First-principles data

crystal  symmetry  case  functional  remark  result  lab value
Au2AgZn  Pm  -  DFT (r2SCAN)  -  E_f -0.10 eV/atom  -
RuNiCuAl3  P4mm  -  MACE-MPA-0 (machine-learned potential)  -  bulk modulus K 159 GPa  -
Hf2TiVN  P4/mmm  -  SevenNet-0 (machine-learned potential)  -  elastic modulus C44 42.32 GPa; Poisson's ratio νH in the Hill approximation 0.347; longitudinal sound velocity vl (polycrystalline) 4.841 km s⁻¹; vt (polycrystal) 2.345 km s⁻¹; θD from the mean sound velocity 306.3 K  -
V2Al  Cmcm  under an applied pressure of 9 GPa  DFT-PBEsol  without LO-TO splitting  top zone-centre optical mode 422 cm^-1  -
ordered Zr2CS0.5Se0.5  P-6m2  -  HSE03+SOC  -  V/N 15.8 Å3/atom  -
Th3P4-type hafnium(IV) nitride  -  -  PET-OMat-S (machine-learned potential)  -  V/N 10.8 Å3/atom  volume 10.75 Å³/atom (diffraction)
ordered NbSe1.5Te0.5  P-6m2  -  rVV10  -  density 6.300 g/cm³; average nearest-neighbour interatomic distance 2.692 Å; unit-cell parameter a 3.548 Å; lattice parameter c 26.61 Å; Nb-site bond length averaged over the 6 nearest neighbours 2.692 Å  -
Hf2Nb5VS12  P1  -  DFT-PBEsol  -  G_VRH 44.42 GPa; Hill Young's modulus EH 108.7 GPa; ω_max(Γ) of the simulation cell 428.8 cm^-1; enthalpy of mixing ΔH_mix from the R-3 end members HfNb3S6 and HfV3S6 4.622 meV per atom; Poisson's ratio νH in the Hill approximation 0.224; longitudinal sound velocity vl (polycrystalline) 4.893 km s⁻¹  -
Ba4Pt2ZnCuSb4  Imm2  ε_[001] = -1%, uniaxial  hybrid DFT (HSE06)  -  calculated E_gap 0.00 eV  -
SrCdH2O2F2  Pm  on the lattice of CaCdH2O2F2  DFT (r2SCAN)  -  calculated direct gap Eg,dir 3.999 eV  -
CoCuAl  P4/nmm  -  DFT (r2SCAN)  -  density of electronic states g(E) within roughly 0.2 eV on either side of the Fermi level 0.591 states/eV per atom; spin polarization near EF -53.73 %; largest single-site spin moment (m_max) 1.617 Bohr magnetons  -
Hf3TiPd2  P4mm  -  DFT-PBEsol  -  calculated E_gap 0.00 eV  -